DFT results

compound & symmetry & case & method & remark & result & lab value \\
\hline
Ga$_{3}$InN$_{4}$ & #6 & -1% uniaxial strain along [010] & GGA-PBE & - & unit cell dimension a 5.392 Å; lattice parameter b 3.268 Å; cell length c 5.772 Å; volumetric mass density 6.205 g/cm^3; ⟨d$_{NN}$⟩ 1.983 Å; min. Ga–1NN distance 1.924 Å & - \\
In2GaAs3 & I-4m2 & -0.8% biaxial strain in the (001) plane & GGA-PBE & - & unit cell dimension a 4.234 Å; cell length c 18.28 Å; volumetric mass density 5.309 g/cm^3; ⟨d$_{NN}$⟩ 2.588 Å; min. In–1NN distance 2.647 Å; maximum first-shell bond length around indium 2.653 Å & - \\
F$_{4}$MgMn & #65 & - & GGA-PBE & - & unit cell dimension a 6.848 Å; lattice parameter b 6.869 Å; cell length c 3.205 Å; volumetric mass density 3.420 g/cm^3; ⟨d$_{NN}$⟩ 2.045 Å; min. Mg–1NN distance 2.008 Å & - \\
GeSb$_{2}$Se$_{2}$Te$_{2}$ & #160 & -1% uniaxial strain along [11-20] & rev-vdW-DF2 & - & unit cell dimension a 4.158 Å; cell length c 40.12 Å; volumetric mass density 6.088 g/cm^3; ⟨d$_{NN}$⟩ 2.871 Å; min. Te–1NN distance 2.809 Å; maximum first-shell bond length around tellurium 3.183 Å & - \\
Ga$_{3}$V & #223 & at 10 GPa & GGA-PBEsol & not the ground state; doubtful & unit cell dimension a 4.840 Å; volumetric mass density 7.621 g/cm^3; ⟨d$_{NN}$⟩ 2.491 Å; min. Ga–1NN distance 2.420 Å; maximum first-shell bond length around gallium 2.964 Å; relative change in volume ΔV/V$_{0}$ -9.554 % & - \\
Al$_{2}$N$_{3}$Y & #36 & +2% uniaxial strain along [010] & GGA-PBEsol & - & unit cell dimension a 10.04 Å; lattice parameter b 5.862 Å; cell length c 5.076 Å; volumetric mass density 4.109 g/cm^3; ⟨d$_{NN}$⟩ 1.955 Å; min. Y–1NN distance 2.252 Å & - \\
Ti2TaCo3 & Cm & -0.8% uniaxial strain along [001] & r²SCAN & - & unit cell dimension a 11.31 Å; lattice parameter b 3.691 Å; cell length c 7.672 Å; volumetric mass density 9.404 g/cm^3; ⟨d$_{NN}$⟩ 2.452 Å; min. Co–1NN distance 2.383 Å & - \\
O$_{8}$Si$_{3}$Sn & #71 & +1.5% biaxial strain in the (010) plane & GGA-PBEsol & - & unit cell dimension a 5.741 Å; lattice parameter b 6.022 Å; cell length c 6.345 Å; volumetric mass density 5.010 g/cm^3; ⟨d$_{NN}$⟩ 1.816 Å; min. Si–1NN distance 1.764 Å & - \\
NbO$_{8}$TaZr$_{2}$ & #115 & at 2.5 GPa & GGA-PBEsol & - & unit cell dimension a 3.550 Å; cell length c 10.04 Å; volumetric mass density 7.665 g/cm^3; ⟨d$_{NN}$⟩ 2.062 Å; min. Zr–1NN distance 2.064 Å; maximum first-shell bond length around zirconium 2.345 Å & - \\
B$_{3}$Co$_{2}$Ni$_{2}$ & #15 & - & GGA-PBE & - & unit cell dimension a 6.302 Å; lattice parameter b 4.901 Å; cell length c 7.720 Å; angle β between the conventional lattice vectors a and c 100.2 deg & - \\
MoPt$_{2}$Se$_{8}$Ta & #187 & - & r²SCAN+rVV10 & - & unit cell dimension a 3.456 Å; cell length c 25.04 Å; volumetric mass density 8.325 g/cm^3; ⟨d$_{NN}$⟩ 2.552 Å; min. Se–1NN distance 2.502 Å; maximum first-shell bond length around selenium 2.594 Å & - \\
GePb$_{5}$Sn$_{2}$ & #156 & -0.75% uniaxial strain along [0001] & GGA-PBEsol & - & unit cell dimension a 4.717 Å; cell length c 30.71 Å; volumetric mass density 7.554 g/cm^3; ⟨d$_{NN}$⟩ 2.845 Å; min. Ge–1NN distance 2.747 Å; maximum first-shell bond length around germanium 2.811 Å & - \\
Ag$_{2}$AlInTe$_{4}$ & #82 & -0.8% biaxial strain in the (001) plane & r²SCAN & - & unit cell dimension a 6.390 Å; cell length c 12.60 Å; volumetric mass density 5.600 g/cm^3; ⟨d$_{NN}$⟩ 2.695 Å; min. Al–1NN distance 2.634 Å; maximum first-shell bond length around aluminum 2.634 Å & - \\
RbLaS2 & R-3m & - & GGA-PBEsol & - & unit cell dimension a 4.266 Å; cell length c 22.63 Å; volumetric mass density 4.029 g/cm^3; ⟨d$_{NN}$⟩ 3.001 Å; min. Rb–1NN distance 3.350 Å; maximum first-shell bond length around rubidium 3.350 Å & a = 4.292, c = 22.89 Å (α-NaFeO2 type, X-ray diffraction) \\
Ag$_{2}$O$_{4}$SiZn & #164 & - & PBE+D3(BJ) & - & unit cell dimension a 2.834 Å; cell length c 14.35 Å; volumetric mass density 6.212 g/cm^3; ⟨d$_{NN}$⟩ 1.978 Å & - \\
Ni & - & - & GGA-PBE & - & unit cell dimension a 3.518 Å; volumetric mass density 8.950 g/cm^3; ⟨d$_{NN}$⟩ 2.488 Å; min. Ni–1NN distance 2.488 Å; maximum first-shell bond length around nickel 2.488 Å & a = 3.524 Å (face-centered cubic, 300 K), density 8.908 g/cm³ (ccp, 293 K) \\
Hf$_{4}$Se$_{7}$Te & #6 & +1% biaxial strain in the (001) plane & PBE+D3(BJ) & - & unit cell dimension a 6.512 Å; lattice parameter b 3.770 Å; cell length c 12.33 Å; volumetric mass density 7.651 g/cm^3; ⟨d$_{NN}$⟩ 2.685 Å; min. Se–1NN distance 2.650 Å & - \\
AlN$_{4}$Sc$_{2}$Y & #139 & -3.6% uniaxial strain along [001] & GGA-PBE & - & unit cell dimension a 4.664 Å; cell length c 8.514 Å; volumetric mass density 4.695 g/cm^3; ⟨d$_{NN}$⟩ 2.084 Å; min. Y–1NN distance 2.308 Å; maximum first-shell bond length around yttrium 2.332 Å & - \\
Ga$_{6}$N$_{5}$P & #8 & +4.5% biaxial strain in the (001) plane & GGA-PBEsol & - & unit cell dimension a 12.74 Å; lattice parameter b 3.438 Å; cell length c 7.609 Å; volumetric mass density 5.397 g/cm^3; ⟨d$_{NN}$⟩ 2.005 Å; min. N–1NN distance 1.963 Å & - \\
NbSeSBr2 & - & sheet & GGA-PBEsol & - & unit cell dimension a 6.538 Å; lattice parameter b 11.42 Å; ⟨d$_{NN}$⟩ 2.442 Å; thickness t measured between outermost atomic centres 4.342 Å & - \\
AlN$_{4}$Sc$_{3}$ & #11 & - & r²SCAN & - & unit cell dimension a 5.402 Å; lattice parameter b 3.113 Å; cell length c 10.32 Å; volumetric mass density 4.232 g/cm^3; ⟨d$_{NN}$⟩ 2.170 Å; angle β between the conventional lattice vectors a and c 99.69 deg & - \\
CNbSiTi & #160 & - & GGA-PBEsol & - & unit cell dimension a 3.049 Å; cell length c 19.84 Å; volumetric mass density 5.641 g/cm^3; ⟨d$_{NN}$⟩ 2.270 Å & - \\
GeO$_{4}$Si & #216 & at 1.5 GPa & GGA-PBEsol & - & unit cell dimension a 7.655 Å; volumetric mass density 2.439 g/cm^3; ⟨d$_{NN}$⟩ 1.623 Å; average Ge-site bond length (4 nearest neighbors) 1.710 Å & - \\
HfN$_{2}$OTi$_{2}$ & #107 & -4.5% biaxial strain in the (001) plane & DFT-LDA & - & unit cell dimension a 2.911 Å; cell length c 13.30 Å; volumetric mass density 9.381 g/cm^3; ⟨d$_{NN}$⟩ 2.052 Å; min. O–1NN distance 2.070 Å; maximum first-shell bond length around oxygen 2.337 Å & - \\